Calculations on In4Ga2As2PSb3 in #5 with PET-MAD-S 1.6 (machine-learned potential) yield an atomic volume of 28.9 Å³/atom.

Calculations on Cd2AlGa3S8 in #5 with PBEsol yield an atomic volume of 22.1 Å³/atom.

Calculations on alpha-quartz SiO2 in #154 with MACE-MPA-0+D3(BJ) (machine-learned potential) yield an atomic volume of 12.6 Å³/atom. Measurements on SiO2 (P3221) find a volume of 12.56 Å³/atom (diffraction).

Calculations on ScZnInO4 in #160 with PBEsol yield an atomic volume of 12.5 Å³/atom.

Calculations on rock-salt ZrC with PET-MAD-S 1.6 (machine-learned potential) yield an atomic volume of 13.2 Å³/atom. In experiments on it, the volume is 12.98 Å³/atom (298 K, diffraction).

With revPBE, we obtain for Pb2LaPO6 in Fm-3m an atomic volume of 14.0 Å³/atom.

Calculations on cubic BaTiO3 in #221 with PBE yield an atomic volume of 13.0 Å³/atom. When BaTiO3 (Pm-3m) is measured, the volume is 13.61 Å³/atom (diffraction).

Calculations on CdGe3S4 in R3m with PBE yield an atomic volume of 21.0 Å³/atom.

With rigid-ion Morse (force field), we obtain for β-quartz GeO2 in #180 an atomic volume of 17.1 Å³/atom. In experiments on GeO2 (P42/mnm), the volume is 9.26 Å³/atom (diffraction).

Calculations on La2BiO2 in I4/mmm with SevenNet-0 (machine-learned potential) yield an atomic volume of 24.0 Å³/atom.

Calculations on AlB5N6 in #157 with MACE-MPA-0+D3(BJ) (machine-learned potential) yield an atomic volume of 6.4 Å³/atom.

Calculations on Al5Ga3P7Sb in #8 with PBE+D3(BJ) yield an atomic volume of 21.5 Å³/atom.

Calculations on spinel CdAl2S4 with PBE yield an atomic volume of 19.9 Å³/atom. Measurements on CdAl2S4 (I-4) find a volume of 22.82 Å³/atom (diffraction).

Calculations on Zn4Sn4SbP7 in #1 with PBEsol yield an atomic volume of 23.3 Å³/atom.

Calculations on CoAgCu in P3m1 with PBEsol (remark: not the ground state) yield an atomic volume of 13.0 Å³/atom.

With LDA+U, we obtain for Sn2ZrTiO6 in #99 an atomic volume of 13.1 Å³/atom.

With LDA, we obtain for BaSr2Co3O6 in #5 an atomic volume of 14.2 Å³/atom.

With MACE-MPA-0+D3(BJ) (machine-learned potential), we obtain for orthorhombic InS in Pnnm an atomic volume of 23.4 Å³/atom. As measured, InS (Pnnm) has a volume of 23.29 Å³/atom (diffraction).

Calculations on gupeiite (Fe3Si) with PBEsol yield an atomic volume of 10.7 Å³/atom. Experiment gives Fe3Si (Fm-3m) a volume of 11.24 Å³/atom (diffraction).

With PET-OMAD-S (machine-learned potential), we obtain for GeSi5N8 in #6 an atomic volume of 10.8 Å³/atom.

Calculations on Cd2AsP3 in #5 with PBEsol yield an atomic volume of 22.3 Å³/atom.

With PBEsol, we obtain for Sc2GaN3 in I4/mmm an atomic volume of 10.7 Å³/atom.

Calculations on Pt3Li3ZnGe in #25 with LDA yield an atomic volume of 13.5 Å³/atom.

With PBEsol, we obtain for NiHg2CdPb2 in R-3m an atomic volume of 24.1 Å³/atom.

With PBEsol, we obtain for Hf2Si3GeN8 in #8 an atomic volume of 10.4 Å³/atom.

Calculations on In5GaAs2N4 in #8 with PBE yield an atomic volume of 18.9 Å³/atom.

Calculations on Sb4Se3Te3 in #12 with PBE+D3(BJ) yield an atomic volume of 28.8 Å³/atom.

Calculations on YSc4N5 in #87 with PBEsol yield an atomic volume of 11.8 Å³/atom.

With LDA, we obtain for Mn2Fe3 in C2/m an atomic volume of 9.8 Å³/atom.

With LDA, we obtain for HgAg3 in Pm-3m an atomic volume of 16.9 Å³/atom.

With optB88-vdW, we obtain for CuAg3O2 in #166 an atomic volume of 17.2 Å³/atom.

With PET-MAD-S 1.6 (machine-learned potential), we obtain for AlGa3As4 in #221 an atomic volume of 18.7 Å³/atom.